Simulation summary

compound	space group	system	method	computed Eg [eV]	expt.
BN	Fmm2	-	DFT-LDA	3.2	BN (phase not stated): band gap = 5.9 eV (298 K)
Cd2Hg2Mg3Se8Zn	Cm, #8	-	r2SCAN meta-GGA	1.2	-
Ge2Sb2Te5	Cm	(010) surface, 6.0 Å film	r2SCAN meta-GGA	0.9	bulk Ge2Sb2Te5 (alloy, P-3m1): optical gap = 0.57 eV (optical measurement)
(1 1 1)-oriented vacancy-ordered double perovskite cesium hexachlorostannate surface	Fm-3m, #225	11.9 Å thick film	DFT-LDA	2.6	bulk Cs2SnCl6 (vacancy-ordered double perovskite, Fm-3m): band gap = 3.9 eV
ordered Cs0.5K0.5Cl	Cmcm, #63	-	WC	4.6	-
CdZnO2	P3m1	(11-20) surface, 5.1 Å film	HSE03	2.3	-
rock salt lead telluride	-	-	DFT-LDA	0.5	band gap = 0.31 eV (rock salt, 300 K)
Li2PbGeS4	I-42m	(100) surface, 6.5 Å film	HSE06@PBE	2.8	bulk Li2PbGeS4 (tetragonal, I-42m): band gap = 2.41 eV
Ga3P2Sb	P3m1, #156	-	DFT (PBEsol)	0.0	Ga3P2Sb (alloy, F-43m): band gap = 1.65 eV (film)
HfO8SiTiZr	I-4m2, #119	-	HSE06 hybrid DFT	5.2	-
(1 0 0)-oriented β-gallium oxide surface	C2/m, #12	17.9 Å thick film	PBE0@PBE	4.7	bulk Ga2O3 (β, C2/m): optical gap = 4.7 eV (single crystal, (100) face, UV transmission)
AlCu2InO4	C2/m, #12	-	RPBE	0.9	-
(10-10)-oriented F6Na2Th surface	P-62m, #189	15.6 Å thick film	HSE06 hybrid DFT	8.5	-
ordered Ge0.5Si0.5O2	P21/c, #14	-	DFT (PBE)	2.6	-
CuGa2	-	(110) slab, ~10 Å thick	DFT (PBEsol)	0.0	-
Al4P3As	Amm2	-	HSE03	1.9	-
Pt3Se5Te	R3, #146	-	DFT-LDA	0.0	-
(1 0 0)-oriented MnP-type nickel monosilicide surface	-	10.4 Å thick film	vdW-DF-C09	0.0	bulk NiSi (Pnma): band gap = 0 eV (a metal, no gap)
Al2LuO6Y	R3, #146	-	HSE06 hybrid DFT	6.0	-
(1 0 0)-oriented Ge5Si surface	Imm2, #44	6.0 Å thick hydrogen-passivated film	HSE06 hybrid DFT	2.2	-
CdSeTeZn	R3m, #160	-	HSE06 hybrid DFT	1.1	-
LaTaO4	I-4m2	(100) surface, 10.0 Å film	r2SCAN meta-GGA	2.8	-
ordered Sb2Se1.5Te1.5	C2/m, #12	freestanding sheet, 2 layers thick	DFT (PBE)	0.4	bulk Sb2Se1.5Te1.5 (alloy): optical gap = 0.09 eV (optical properties)
Bi3Se4	R-3m, #166	-	LDA (VWN)	0.0	-
lithium niobate-type zinc metagermanate	-	-	GLLB-SC	3.0	-
(0 1 0)-oriented ordered Mg0.25Cd0.75O surface	Amm2, #38	4.3 Å thick film	HSE06 hybrid DFT	0.0	-
Cd2S2SeZn	Imm2, #44	-	HSE06@PBE	1.8	-
Al2AsGaIn2Sb4	C2, #5	-	PBE0@PBE	1.4	-
FeOCl-type titanium nitride bromide	-	-	RPBE	0.6	-
ferroelectric lithium tantalate	-	-	GW (G0W0@PBE)	5.3	band gap = 4.7 eV
NbO8Ru2Ta	Immm, #71	-	DFT-LDA	0.0	-
ordered In0.75Ga0.25P	Amm2, #38	-	HSE06 hybrid DFT	1.5	In0.75Ga0.25P (P63mc): band gap = 1.6 eV (nanostructure, 10 K, photoluminescence assigned to band-to-band emission)